Simulation summary

L12 TiPd<sub>3</sub> / DFT-r2SCAN (remark: doubtful) / density of states N(E) averaged over approximately E<sub>F</sub> ± 0.2 eV: 0.316 states/eV per atom
cubic dipotassium sulfide in Fm-3m / GW (G0W0@LDA) / calculated minimum direct band gap: 4.318 eV
FeSi-type PtGa / DFT-PBEsol / E<sub>form</sub>: -0.66 eV per atom; vs experiment: formation enthalpy -114.6 kJ/mol (298 K, direct synthesis calorimetry)
tetragonal lithium carbodiimide in I4/mmm, +3% (001) biaxial strain / DFT-HSE06 / calculated VBM–CBM gap: 4.83 eV
InGa2AlAs4 in P-4m2, on the lattice of InGa2AlP4 / SCAN (remark: doubtful) / m<sub>e</sub>*: 0.29 m_e
CaBe2P2 in P-3m1 / GW (G0W0@PBEsol) / calculated VBM–CBM gap: 1.53 eV
IrCuGa2 in P4/mmm / PET-OMAD-S (machine-learned potential) / single-crystal elastic constant C11: 117.9 GPa / single-crystal elastic constant C12: 202.4 GPa / single-crystal elastic constant C13: 151.7 GPa / single-crystal elastic constant C33: 240.6 GPa / single-crystal elastic constant C44: 81.61 GPa
nickeline (nickel arsenide) in P6<sub>3</sub>/mmc, +1% (0001) biaxial strain / PET-OMat-S (machine-learned potential) / average volume per atom: 14.5 A^3/atom; vs experiment: unstrained NiAs (P63/mmc): volume 14.07 Å³/atom (diffraction)
zinc blende boron phosphide in F-43m, -1.5% (001) biaxial strain / GFN1-xTB (tight binding) / energy difference ΔE with respect to the unstrained lattice: 5.885 meV per atom / mean in-plane stress σ<sub>∥</sub> (positive = tensile): -5.369 GPa
NaCl-type sodium iodide / DFT-HSE06 / calculated VBM–CBM gap: 4.87 eV; vs experiment: band gap 5.9 eV (rock salt, mostly low-temperature values)
beta-tin silicon in I4<sub>1</sub>/amd / DFT-PBEsol / density of states N(E) averaged over approximately E<sub>F</sub> ± 0.4 eV: 0.381 states/eV per atom / Γ-point frequency of the computational cell's topmost phonon branch: 357.9 cm^-1
trigonal Cd1 O6 Sb2 in P-31m / HSE06@PBE / calculated VBM–CBM gap: 3.32 eV; vs experiment: band gap 3.48 eV (powder, diffuse reflectance)
tetragonal Al1 Nb1 Ru2 in P4/mmm / WC / calculated VBM–CBM gap: 0.00 eV
CsCl-type LuAu / PET-MAD-S 1.6 (machine-learned potential) / longitudinal sound speed in the polycrystalline material: 3.060 km s⁻¹ / shear sound speed (polycrystalline): 1.455 km s⁻¹ / elastic Debye temperature θ<sub>D</sub>: 175.7 K
rhombohedral C2 Ta1 Ti1 in R3m / DFT-r2SCAN / average volume per atom: 13.5 A^3/atom
rhombohedral Rb1 S2 Y1 in R-3m / MACE-MPA-0 (machine-learned potential) / average volume per atom: 27.9 A^3/atom; vs experiment: volume 26.95 Å³/atom (302 K, diffraction)
tetragonal Cd1 Se2 Zn1 in P-4m2 / DFT (LDA) / calculated minimum direct band gap: 0.669 eV; vs experiment: Cd1 Se2 Zn1 (alloy, F-43m): band gap 2.1 eV (experimental value quoted from Adachi's 2009 compilation)
tetragonal B3 N2 P1 in I-4m2 / PET-OMAD-S (machine-learned potential) / G<sub>VRH</sub>: 233.6 GPa / Hill Young's modulus E<sub>H</sub>: 539.3 GPa / single-crystal elastic constant C11: 517.4 GPa / single-crystal elastic constant C12: 74.07 GPa / single-crystal elastic constant C13: 147.9 GPa / single-crystal elastic constant C33: 583.3 GPa
cubic La3 N1 Y1 in Pm-3m / LDA+SOC / density of states N(E) averaged over approximately E<sub>F</sub> ± 0.2 eV: 1.037 states/eV per atom
tetragonal Al1 Cu1 Pt2 in I-4m2 / DFT-r2SCAN / single-crystal elastic constant C33: 280.5 GPa / single-crystal elastic constant C44: 37.06 GPa / direction-averaged ω<sub>p</sub>: 5.963 eV / unscreened plasma energy in the basal plane: 5.026 eV / c-axis Drude plasma frequency: 7.493 eV / orientation-averaged ρλ product: 10.60 10⁻¹⁶ Ω m²
trigonal Al1 B1 N2 in P3m1, ε<sub>biax</sub> = +2.4% in the (10-10) plane, all other strains zero / DFT-PBE / calculated VBM–CBM gap: 3.94 eV
ZrTa2C3 in P-3m1 / DFT-PBE (remark: doubtful: it includes the strain energy of another functional's geometry) / E<sub>form</sub>: -0.78 eV per atom
α-KHF2 in I4/mcm / DFT-PBE / calculated minimum direct band gap: 6.970 eV
zinc blende ZnS / GW (G0W0@PBE) / calculated minimum direct band gap: 3.403 eV; vs experiment: band gap 3.7 eV (295 K, optical transmission)